formula  space group  method  result  expt.
hexagonal Hf3Co2Zn3  P-62m, hexagonal  r2SCAN  colour CIELAB (L*) 78; colour CIELAB (a*) 0.00; colour CIELAB (b*) 1; colour CIELAB (C*) 1  -
Sc2AuSi2  C2/m  r2SCAN  absorption of a small sphere in water (400 to 700 nm) 14 μm²/μm³; absorption of a small sphere in water (700 to 1350 nm) 6.8 μm²/μm³  -
Ga2Te2Se  Imm2  r2SCAN+rVV10  shear modulus 19.7 GPa; Young's modulus 48.8 GPa; Poisson ratio 0.24; density 5.36 g/cm³; hydrostatic bulk modulus 29.7 GPa; universal anisotropy index 1.3  Ga2Te2Se (defect zincblende, aperiodic 2D vacancy structures, F-43m): bulk modulus 38 GPa (powder, 300 K, high-pressure X-ray diffraction in diamond anvil cell)
K2NaTaTe4  I-42m  r2SCAN+rVV10  volume 35.4 Å³ per atom  -
triclinic Ba3Pt4Bi4  P-1, triclinic  r2SCAN+rVV10  formation energy -0.76 eV per atom  -
La2Pt3Sb  Fmmm  r2SCAN  resistivity times mean free path along worst axis 85.5 ×10⁻¹⁶ Ω m²  -
La2RuCu3Ge4  P-4m2  r2SCAN  electrons per atom (filled shells, La 5d) 2.2; band centre from the Fermi level (filled shells, La 5d) -2.73 eV; electrons per atom (filled shells, La 4f) 0.2; band centre from the Fermi level (filled shells, La 4f) -1.94 eV; electrons per atom (filled shells, Ru 4d) 7.4; band centre from the Fermi level (filled shells, Ru 4d) -2.26 eV  -
Cu4Au3Al2  P-1  r2SCAN  mean Bader charge (Cu) -0.02 e; mean Bader charge (Au) -1.14 e; mean Bader charge (Al) 1.77 e  -
tetragonal NiPd3Cu4  P4/mmm, tetragonal  r2SCAN  interband ε2 (3 eV) 10; interband ε2 (5 eV) 5.7  -
orthorhombic CsPbBr2Cl  Cmcm, orthorhombic  r2SCAN+rVV10  quadrupole coupling size (Cl) 16.1 MHz; highest NQR line (Cl) 8.27 MHz  -
RaNH  I4mm  r2SCAN  mean electron effective mass 0.27 electron masses  -
tetragonal Sr2RuGaN  P4/mmm, tetragonal  r2SCAN  electrons per atom (filled shells, N 2p) 4.2; band centre from the Fermi level (filled shells, N 2p) -4.26 eV  -